A Pt atom occupying a Pd lattice site (Pt(Pd)) in ThCr2Si2-type BaPd2As2 (1 in 10) was studied in PBEsol, where its substitution energy E_sub equals 0.20 eV.

The (10-10) surface of hcp Sr [P63/mmc] (10.9 Å film) was studied in PBEsol, where its nearest-neighbor distance averaged over all atoms equals 4.125 Å, its slab thickness between the outermost nuclei equals 8.398 Å and its shortest interatomic distance equals 4.110 Å.

Fe2PCl [P4mm, tetragonal] was studied in rev-vdW-DF2, where its average DOS within approximately ±0.2 eV of the Fermi level equals 0.672 states/eV per atom, its average electron speed at the Fermi level equals 2.321 10⁵ m/s, its spin polarization near the Fermi level equals -23.64 % and its maximum atom-resolved spin moment equals 2.077 μ_B.

A 2D form of 2H-WS2 [P63/mmc, hexagonal] (5 layers) was studied in HSE06@PBE, where its theoretical Eg (direct) equals 2.275 eV. Experimentally, WS2 (P63/mmc) has a smallest direct gap of 1.97 eV (roughly, as the A exciton's energy, at an unstated temperature, by spectroscopic ellipsometry, on exfoliated multilayer flakes).